| Compound | Symmetry | System | Theory | Remark | Result | expt. |
|---|---|---|---|---|---|---|
| rhombohedral AlGaIn3N5 | R3m, No. 160 | +3% biaxial strain in the (10-10) plane | GFN1-xTB (tight binding) | - | mean atomic volume 16 Å^3/atom | - |
| gamma′-trinickel aluminide | - | - | DFT (PBEsol) | - | mean atomic volume 11 Å^3/atom | - |
| rhombohedral sodium metagallate | R-3m, No. 166 | +3% biaxial strain in the (0001) plane | PET-OMat-S (machine-learned potential) | without LO-TO splitting | ω_max(Γ) 510 cm^-1 | - |
| orthorhombic ditantalum pentoxide | Pmmn, No. 59 | +4.5% biaxial strain in the (001) plane, other dimensions held | DFT (PBEsol) | - | highest zone-center phonon frequency of the computed cell 813.3 cm^-1; total energy per atom referenced to zero strain 88.02 meV per atom; mean in-plane stress (negative in compression) 20.39 GPa | - |
| tetragonal AgPdHf2 | P4/mmm, No. 123 | on the lattice of Lu2PdAg | DFT (PBEsol) | doubtful | average Fermi velocity 3.218 10⁵ m/s | - |
| tetragonal SrLa2CSn | P4/mmm, No. 123 | - | PET-OMAD-S (machine-learned potential) | - | highest zone-center phonon frequency of the computed cell 401.9 cm^-1 | - |
| orthorhombic CrMoV2 | Immm, No. 71 | - | r2SCAN meta-GGA | - | mean atomic volume 13 Å^3/atom | - |
| wurtzite zinc monosulfide | - | +2% biaxial strain in the (10-10) plane | r2SCAN meta-GGA | - | lattice thermal conductivity (κxx + κyy + κzz)/3 at room temperature 29.21 W/(m K); lattice contribution to the thermal conductivity normal to the c axis at room temperature 28.51 W/(m K); c-axis κ_lat at room temperature 30.62 W/(m K); orientation-averaged phonon thermal conductivity at room temperature for isotopically pure material 31.24 W/(m K) | unstrained ZnS (F-43m): thermal conductivity 18.6 W/(m K) (polycrystal, 99.99% dense, 300 K, steady-state longitudinal heat flow); unstrained ZnS (cubic, F-43m): thermal conductivity 26.6 W/(m K) (single crystal, 298 K); unstrained ZnS (wurtzite, P63mc): thermal conductivity 27 W/(m K) (in the basal plane) |
| Ta2Ti3Mn | R-3m | - | SOGGA | - | electronic DOS in a window of about ±0.2 eV centered on the Fermi energy 0.844 states/eV per atom | - |
| monoclinic SnGeSe4 | C2/m, No. 12 | -1.5% biaxial strain in the (100) plane | N12-SX | - | computed Eg^dir 0.974 eV | - |
| cubic AlCaF6 | Fm-3m, No. 225 | -0.75% uniaxial strain along [111] | r2SCAN meta-GGA | - | mean atomic volume 16 Å^3/atom | - |
| monoclinic Zn3MgS2Te2 | C2, No. 5 | +0.8% uniaxial strain along [100] | DFT (PBEsol) | - | lowest zone-center optical phonon frequency (negative if imaginary) 63.99 cm^-1 | - |
| FeB-type titanium monosilicide | - | +0.8% biaxial strain in the (100) plane | DFT (PBEsol) | - | lowest zone-center optical phonon frequency (negative if imaginary) 168.9 cm^-1 | - |
| Sc2SeP | R-3m | - | DFT (PBEsol) | - | θD from the mean sound velocity 470.9 K | - |
| cubic NiInSb | F-43m, No. 216 | - | HSE06 hybrid DFT | doubtful: it includes the strain energy of another functional's geometry | E_f -0.2 eV/atom | - |
| D019 Ir3Mo | - | - | PET-OMAD-S (machine-learned potential) | - | E_f -0.3 eV/atom | - |
| Ti3Ir | Fm-3m | - | HSE12s | doubtful: the cells may be in different spin or electronic states, so their differences needn't come from the stated change | mean atomic volume 15 Å^3/atom | Ti3Ir (Pm-3n): volume 15.71 Å³/atom (diffraction) |
| tetragonal Pd7V | I4/mmm, No. 139 | +2% uniaxial strain along [110] | HSE06 hybrid DFT | without LO-TO splitting | ω_max(Γ) 237 cm^-1 | - |
| tetragonal PdO | P42/mmc | - | OFR2 | - | mean atomic volume 12 Å^3/atom | volume 12.23 Å³/atom (diffraction) |
| CdPbSeTe | P3m1 | at 3 GPa | r2SCAN+D3(BJ) | - | volumetric change -9.160 % | - |
| orthorhombic Ga2InAlAs3Sb | Amm2, No. 38 | +4.5% biaxial strain in the (001) plane, other dimensions held | PET-MAD-S 1.6 (machine-learned potential) | without LO-TO splitting | ω_max(Γ) 289 cm^-1 | - |
| orthorhombic K4FrBr5 | Immm, No. 71 | - | r2SCAN meta-GGA | - | mean atomic volume 40 Å^3/atom | - |
| cubic PdIrSi | F-43m, No. 216 | - | DFT-LDA | - | E_f -0.6 eV/atom | - |
| cubic GaMgCaSr | F-43m, No. 216 | - | DFT-LDA | without LO-TO splitting | ω_max(Γ) 197 cm^-1 | - |
| tetragonal InNiPt2 | P4/mmm, No. 123 | - | PET-OMat-S (machine-learned potential) | - | mean atomic volume 16 Å^3/atom | - |
| monoclinic SnGe | C2/m, No. 12 | - | PET-OMat-S (machine-learned potential) | - | E_f 0.1 eV/atom | - |
| tetragonal Nb2WSi2 | P4/mbm, No. 127 | - | PET-MAD-S 1.6 (machine-learned potential) | - | E_f -0.5 eV/atom | - |
| K2HgBrCl3 | Cm | - | DFT (PBEsol) | - | E_f -1.4 eV/atom | - |
| WTiRu2C4 | Pmm2 | - | DFT (PBEsol) | - | E_f 0.0 eV/atom | - |
| MnAl2Te4 | I-42m | +2.25% shear strain between [001] and [110] | HSE06 hybrid DFT | - | highest zone-center phonon frequency of the computed cell 372.4 cm^-1; maximum site-projected spin moment 4.609 μB; total energy per atom referenced to zero strain 0.885 meV per atom; shear stress 0.393 GPa | - |
| cubic Mo3As | Pm-3n, No. 223 | on the lattice of Nb3As | WC | - | computed Eg 0.0 eV | - |
| trigonal B3GaAs4 | P3m1, No. 156 | on the lattice of B3GaP4 | DFT-LDA | - | electronic DOS in a window of about ±0.2 eV centered on the Fermi energy 0.129 states/eV per atom | - |